We ran BEEF-vdW on neutral Hf on the Zn site (HfZn) in tetragonal ZnHfN2 [I-42d] (supercell size: 32 atoms, reference: pure elements) (remark: doubtful: it includes the strain energy of another functional's geometry) and found that its E_f is -0.6 eV.
We ran DFT (r2SCAN) on a (010)-oriented monoclinic PbCd3S4 surface [Cm] (thickness t = 4.2 Å) (remark: doubtful: this method may have relaxed the cell to another structure than the given one) and found that its CBM depth below vacuum is 3.2 eV.
We ran optB88-vdW on TaW2MoP4 [P-6m2] and found that its density of states N(E) averaged over approximately EF ± 0.2 eV is 0.415 states/eV per atom.
When Cu3S2Cl2 [I213] is calculated with DFT (r2SCAN), the mean atomic volume is 20 Å^3/atom.
We ran DFT (PBEsol) on Co substituting for Fe in KLaFe2O6 [P4/mmm] (1 in 8) and found that its density of states N(E) averaged over approximately EF ± 0.4 eV is 0.309 states/eV per atom, its spin polarisation in the vicinity of the Fermi level is -25.95 %, its net magnetic moment of the simulation cell (spin only) is 23.34 μB and its largest on-site spin moment is 2.453 μB.
We ran hybrid DFT (HSE06) on a (010)-oriented orthorhombic RbSr2TaO5 surface [Immm] (thickness t = 6.2 Å) and found that its specific surface energy is 0.9 J/m².
When the (100) surface of Ta3Mo [Pmma] (4.6 Å film) is calculated with r²SCAN+SOC, the work function Φ is 4.6 eV.
When a neutral S-site vacancy (VS) (next to 1 Pt and 2 Sn) in monoclinic TiSn2PtS8 [P2/m] (supercell size: 24 atoms, reference: pure elements) is calculated with DFT (r2SCAN) (remark: doubtful: it includes the strain energy of another functional's geometry), the E_f is 1.6 eV.
When Cr substituting for W (next to 6 Te) in W2Mo2STe7 [P3m1] (1 in 6) is calculated with DFT (PBEsol), the calculated E_gap (HOMO-LUMO) is 0.083 eV.
When a (110)-oriented orthorhombic RhPtPd2Ga2 surface [Pmc2_1] (thickness t = 7.2 Å) is calculated with DFT (PBEsol), the work function Φ is 4.8 eV.
When rhombohedral Cs2SrSe2O8 [R-3m] is calculated with mBEEF (remark: doubtful: it includes the strain energy of another functional's geometry), the formation energy per atom is -1.8 eV per atom.
When tetragonal TiCoAl [I4mm] is calculated with DFT (r2SCAN), the cell parameter a is 2.824 Å and the c is 10.08 Å.
We ran DFT (r2SCAN) on tetragonal V2MnMo [P4/mmm] (remark: doubtful) and found that its mixing enthalpy with respect to Pm-3m VMo and Pm-3m VMn is 67.74 meV per atom.
When a Tl-on-Hg substitution (TlHg) (site 2 of 2) in tetragonal ordered Hg0.75Zn0.25Se [I-42m] (1-in-12 replacement) is calculated with DFT (r2SCAN), the substitutional energy is 0.3 eV.
When rhombohedral Pt3Ag3Te8 [R-3m] is calculated with hybrid DFT (HSE06), the density of states N(E) averaged over approximately EF ± 0.4 eV is 0.403 states/eV per atom.
We ran hybrid DFT (HSE06) on the (10-10) surface of La6InSn2 [P-62m] (7.5 Å film) and found that its work function Φ is 2.6 eV.
When a (101)-oriented tetragonal RhAuIn4 surface [P4/mmm] (thickness t = 14.8 Å) is calculated with r²SCAN+SOC, the work function Φ is 4.2 eV.
We ran hybrid DFT (HSE06) on cubic ZrAuAl [F-43m] and found that its polycrystalline shear modulus in the Voigt-Reuss-Hill approximation is 62.75 GPa, its VRH-averaged elastic modulus E is 161.9 GPa, its elastic tensor component C11 is 196.6 GPa, its elastic tensor component C12 is 94.20 GPa, its elastic tensor component C44 is 71.87 GPa and its Voigt-Reuss-Hill Poisson ratio ν_VRH is 0.290.
We ran DFT (r2SCAN) on cubic ZrAuZn2 [F-43m] and found that its mean atomic volume is 17 Å^3/atom.
When triclinic SrAs2SeS3 [P1] is calculated with MACE-MPA-0 (machine-learned potential), the formation energy per atom is -0.7 eV per atom.
When neutral N at an interstitial site (N_i) in monoclinic LaPd6Cu6 [C2/m] (cell size N_atoms = 26) is calculated with optB88-vdW, the density of states N(E) averaged over approximately EF ± 0.4 eV is 0.409 states/eV per atom.
When Ni substituting for Zn (site 4 of 7) in MgZn7O8 [R3m] (1 in 21) is calculated with EV93, the calculated E_gap (HOMO-LUMO) is 0.040 eV.
When Ru3Pt3Ag4Cu4 [P-1] is calculated with DFT (PBEsol), the mean atomic volume is 14 Å^3/atom.
Measurements on K2ZrF6 (C2/c) find a = 6.566, b = 11.444, c = 6.942 Å (295 K, synchrotron powder X-ray diffraction, on the paper's own axes). When K2ZrF6 [C2/c] is calculated with hybrid DFT (HSE06), the cell parameter a is 6.594 Å, the unit-cell parameter b is 11.55 Å and the c is 7.000 Å.